compound  symmetry  case  functional  remark  highest-frequency Γ mode without LO–TO splitting [cm-1]  experiment
cubic Mo2AgTe4  Fd-3m  -  PET-OMat-S (machine-learned potential)  without LO-TO splitting  193  -
orthorhombic NbW  Cmmm  pressure: 9 GPa  DFT (PBE)  without LO-TO splitting  244  -
tetragonal SnCdS2  P4/mmm  -  PET-MAD-S 1.6 (machine-learned potential)  without LO-TO splitting  160  -
trigonal CSi3  P3m1  uniaxial [0001] strain of -0.5%  GFN1-xTB (tight binding)  without LO-TO splitting  638  -
trigonal MgCoO2  P3m1  -  rigid-ion Morse (force field)  not the ground state; without LO-TO splitting  679  -
tetragonal Ti2CSe2  I4/mmm  -  rVV10  without LO-TO splitting  512  -
HP3-silicon disulfide  -  -  DFT-LDA  without LO-TO splitting  546  SiS2 (bulk chain structure of edge-sharing tetrahedra, Ibam): highest zone-centre phonon = 630 cm⁻¹ (Raman)
pyrochlore scandium disilicate  Fd-3m  pressure: 6 GPa  DFT (PBEsol)  without LO-TO splitting  887  -
BaTiO2S  Pmm2  -2.4% biaxial strain in the (010) plane, other dimensions held  DFT (PBEsol)  without LO-TO splitting  759  -
trigonal In2PSb  P3m1  pressure: 3 GPa  DFT (PBE)  without LO-TO splitting  301  -
tetragonal diplatinum silicide  I4/mmm  uniaxial [100] strain of +2.4%  CHGNet 0.3.0 (machine-learned potential)  without LO-TO splitting  207  -
WMoO6  P4mm  at 1.5 GPa  MACE-MPA-0 (machine-learned potential)  without LO-TO splitting  974  -
auricupride (AuCu3)  -  -  PET-OMAD-S (machine-learned potential)  without LO-TO splitting  218  -
TiSiO4  F-43m  -  DFT (PBEsol)  without LO-TO splitting  1071  -
Hf2MoTiO8  P-4m2  -  PET-OMat-S (machine-learned potential)  without LO-TO splitting  665  -
hexagonal TaAl  P-6m2  -  PET-OMat-S (machine-learned potential)  without LO-TO splitting  357  -
tetragonal SnAl7  P4/mmm  -  r2SCAN meta-GGA  without LO-TO splitting  328  -
double perovskite Ba2CoMoO6  -  -  DFT (PBE)  not the ground state; without LO-TO splitting  694  -
tetragonal CsAgO  I4/mmm  biaxially strained by +2% in the (001) plane, cell otherwise fixed  PET-MAD-S 1.6 (machine-learned potential)  without LO-TO splitting  478  -
WSnS2Te2  Imm2  -  SevenNet-l3i5 (machine-learned potential)  doubtful: it relaxed to a cell whose proportions differ from the given one's by over 8%; without LO-TO splitting  380  -
orthorhombic ZrTiSi2  Cmmm  -  MACE-MPA-0 (machine-learned potential)  without LO-TO splitting  336  -
FeCoPtNi  Pmmm  -  PET-OMat-S (machine-learned potential)  without LO-TO splitting  240  -
rhombohedral magnesium germanium nitride  R3m  biaxially strained by -1% in the (0001) plane  DFT (PBE)  without LO-TO splitting  808  -
SnSrTi2O6  P4mm  -  DFT (PBE)  without LO-TO splitting  837  -
1T-SnSe2  P-3m1  at 1 GPa  PBE+D3(BJ)  without LO-TO splitting  242  -
trirutile lithium hexafluorotitanate  -  biaxially strained by -4.5% in the (001) plane, cell otherwise fixed  PET-MAD-S 1.6 (machine-learned potential)  without LO-TO splitting  728  -
Ru2PtPdSi4  Pm  -  MACE-MPA-0 (machine-learned potential)  without LO-TO splitting  375  -
Y3In2Ga3  P-6m2  -  PET-OMat-S (machine-learned potential)  without LO-TO splitting  186  -
wurtzite cadmium sulphide  -  biaxially strained by -2.4% in the (0001) plane  PET-MAD-S 1.6+D3(BJ) (machine-learned potential)  without LO-TO splitting  321  CdS (F-43m): highest zone-centre phonon = 246 cm⁻¹ (film, 4.1 nm, 100 K, in situ resonant Raman)
cubic Ba2TaTiO6  Fm-3m  -  MACE-MPA-0 (machine-learned potential)  without LO-TO splitting  625  -
tetragonal Ba2ZrPbO6  P4/mmm  -  DFT (PBE)  without LO-TO splitting  696  -
NaTl3Li4S4  P-43m  -  PET-OMAD-S+D3(BJ) (machine-learned potential)  without LO-TO splitting  256  -